DFT results

DFT-PBEsol gives LaMnAsBi (space group I4/mmm) a magnetic moment of 0.0 Bohr magnetons per atom.
PBE+U predicts that the silver vanadium cobalt oxide AgV$_{3}$Co$_{2}$O$_{8}$ (space group P$\bar{1}$) has a magnetic moment of 0.1 Bohr magnetons per atom.
DFT-PBE gives the zirconium niobium titanium oxide ZrNbTi$_{2}$O$_{8}$ (space group C222) (+1.6% (010) biaxial strain) a magnetic moment of 0.0 Bohr magnetons per atom.
rev-vdW-DF2 predicts that CrTaTe4 (space group P2/m) (AFM, alternating (001) planes) has a magnetic moment of 0.0 Bohr magnetons per atom.
DFT (LDA) predicts that NaAgCuF4 (space group Pc) (+4.5% shear strain between [010] and [001]) (remark: doubtful) has a magnetic moment of 0.1 Bohr magnetons per atom.
revTPSS predicts that the cadmium cobalt oxide CdCoO$_{3}$ (space group P4/mmm) (at a pressure of 8 GPa) has a magnetic moment of 0.5 Bohr magnetons per atom.
DFT-PBEsol gives an atomically thin sheet of iron telluride a magnetic moment of 0.9 Bohr magnetons per atom.
rev-vdW-DF2 gives the copper manganese antimonide CuMnSb (space group I$\bar{4}$m2) a magnetic moment of 0.0 Bohr magnetons per atom.
PW91 gives intermetallic Mn$_{2}$FeCo (space group P4mm) (+1.5% equibiaxial strain in (110), other strain components zero) a magnetic moment of 1.7 Bohr magnetons per atom.
DFT-PBEsol gives VCrSe2 (space group C2/m) a magnetic moment of 0.0 Bohr magnetons per atom.
rVV10 predicts that intermetallic MnCoAl$_{2}$ (space group P4/mmm) has a magnetic moment of 0.4 Bohr magnetons per atom.
DFT-PBE predicts that the molybdenum tin sulfide MoSn$_{3}$S$_{8}$ (space group R$\bar{3}$m) has a magnetic moment of 0.2 Bohr magnetons per atom.
PBE+U gives Pb$_{2}$FeB$_{2}$O$_{6}$ (space group P2$_{1}$/c) a magnetic moment of 0.4 Bohr magnetons per atom.
revPBE predicts that the iron cobalt boride FeCoB$_{2}$ (space group P2$_{1}$/m) (under uniaxial strain of +1.5% in the [001] direction) has a magnetic moment of 0.3 Bohr magnetons per atom.
DFT (LDA) gives intermetallic NiFe (space group Pm$\bar{3}$m) a magnetic moment of 1.7 Bohr magnetons per atom. Experiment gives Fe0.5Ni0.5 (alloy, Fm-3m) a saturation moment per atom of 1.69 μB (experimental value quoted from Swartzendruber et al.).
DFT-PBE gives bismuth manganite (space group P4mm) a magnetic moment of 0.0 Bohr magnetons per atom. Experimentally, BiMnO3 (monoclinic distorted perovskite, C2/c) has a saturation moment per atom of 0.72 μB (ceramic, 5 K, magnetometry).